Computed values

Au2 Ca1 P1 (Cm)
functional: hybrid DFT (HSE06)
formation energy: -0.61 eV/atom

Ag1 Y1 (P63/mmc)
functional: hybrid DFT (HSE06)
formation energy: -0.09 eV/atom
expt.: Ag1 Y1 (Pm-3m): formation enthalpy -53.6 kJ/mol, or -0.278 eV/atom